Computed values

Q: What does DFT-PBE give for LiLaCdP2 (Pmmm) (remark: doubtful)?
A: The density of states within about 0.2 eV of the Fermi energy is 0.232 states/eV per atom.

Task: estimate the vdW-DF-C09 result for SbTaS2Se2 (P-6m2).
Answer: density of states within about 0.2 eV of the Fermi energy 0.607 states/eV per atom

Q: What does DFT-PBEsol give for ScCu2InO4 (P-3m1) (+2% biaxial strain in the (0001) plane, other dimensions held)?
A: The ΔE vs. the undeformed cell is 8.474 meV/atom and the average of the two in-plane principal stresses (tension taken as positive) is 4.993 GPa.

Task: estimate the r²SCAN+D3(BJ) result for GaBN2 (Pmm2) (on the lattice of AlBN2) (remark: doubtful).
Answer: hole eff. mass (directional harmonic avg.) 0.732 mₑ

Q: What does DFT-PBE give for a sheet of TiS2 (on the lattice of HfS2)?
A: The electron affinity (EA) is 5.71 eV.

Task: estimate the PET-OMAD-S (machine-learned potential) result for ordered ZnTe0.75S0.25 (Cm) (P1 order with 46% unlike pairs).
Answer: mean atomic volume 25.6 A^3/atom

Task: estimate the DFT (LDA) result for ScBAs2 (Cm) (remark: doubtful: it includes the strain energy of another functional's geometry).
Answer: E_f -0.44 eV atom⁻¹

Q: What does DFT-r2SCAN give for TaNbMo2Al12 (Pmmm) (-3.6% uniaxial strain along [100])?
A: The density of states within about 0.4 eV of the Fermi energy is 0.305 states/eV per atom, the ΔE vs. the undeformed cell is 10.04 meV/atom and the uniaxial stress (tension positive) is -5.862 GPa.

Task: estimate the DFT-PBEsol result for ordered Sc0.5Al0.5N (P-3m1) (+1.5% biaxial strain in the (0001) plane, other dimensions held).
Answer: mean nearest-neighbor separation 2.148 angstrom, minimum first-shell coordination distance d_min of N 2.098 angstrom and distance from N to its farthest first-shell neighbor 2.208 angstrom

Task: estimate the DFT (LDA) result for Al3Nb3N8 (P-6) (at 15 GPa).
Answer: mean atomic volume 12.3 A^3/atom

Task: estimate the DFT-r2SCAN result for Sc2InGaO6 (R3).
Answer: a-axis lattice constant 5.287 angstrom, lattice parameter c 14.17 angstrom, volumetric mass density 5.380 g cm⁻³, mean nearest-neighbor separation 2.021 angstrom, minimum first-shell coordination distance d_min of Ga 1.960 angstrom and distance from Ga to its farthest first-shell neighbor 2.088 angstrom

Q: What does RPBE give for Ca2BiTaO6 (I4/m) (remark: doubtful: it includes the strain energy of another functional's geometry)?
A: The E_f is -2.44 eV atom⁻¹.

Task: estimate the PET-OMat-S (machine-learned potential) result for PtCoNiSi6 (I4mm).
Answer: bulk modulus 147 GPa

Task: estimate the DFT-HSE06 result for BaO2 (Fm-3m).
Answer: computed band-gap energy 0.00 eV

Q: What does DFT-PBE give for hexagonal TaB2?
A: The basal-plane ρλ is 5.881 10⁻¹⁶ Ω m² and the ρ_0 × λ (∥ c) is 5.695 10⁻¹⁶ Ω m².

Task: estimate the MACE-MPA-0 (machine-learned potential) result for Al2CS (P3m1) (-1.6% biaxial strain in the (11-20) plane).
Answer: mean atomic volume 15.3 A^3/atom

Q: What does PET-OMat-S (machine-learned potential) give for ordered InAs0.625Sb0.375 (Pmm2) (Pmm2 order with 54% unlike pairs)?
A: The E_f is -0.17 eV atom⁻¹.

Task: estimate the MACE-MPA-0 (machine-learned potential) result for Ta3NbRu4 (I4/mmm).
Answer: G_H 67.24 GPa, E_Hill 182.4 GPa, single-crystal elastic constant C11 303.0 GPa, single-crystal elastic constant C12 178.6 GPa, single-crystal elastic constant C13 142.9 GPa and single-crystal elastic constant C33 370.6 GPa

Q: What does GW (G0W0 from PBE) give for rutile ZnF2 (-3% uniaxial strain along [001])?
A: The computed minimum direct band gap is 7.098 eV.
When unstrained ZnF2 (P42/mnm) is measured, the band gap is 7.0 eV.

Q: What does DFT-PBE give for MgLu4Pd2Zn (R-3m) (-1.2% biaxial strain in the (0001) plane)?
A: The mean atomic volume is 21.3 A^3/atom.

Task: estimate the DFT-HSE06 result for B1 MgTe.
Answer: computed minimum direct band gap 3.051 eV
In the lab, MgTe (F-43m) shows a band gap of 3.6 eV.

Q: What does DFT-PBEsol give for Al3AsBi2 (P3m1)?
A: The single-crystal elastic constant C44 is 22.77 GPa, the ν_VRH is 0.283, the v_L (polycrystal) is 3.884 km/s, the transverse elastic wave velocity in the polycrystal is 2.136 km/s and the Debye temperature (elastic) is 231.3 K.

Q: What does AM05 give for TiTaMo4 (Amm2) (remark: doubtful: it includes the strain energy of another functional's geometry)?
A: The E_f is -0.11 eV atom⁻¹.

Q: What does GW (G0W0 from PBE) give for Ag2PtF6 (P-3m1)?
A: The computed minimum direct band gap is 4.118 eV.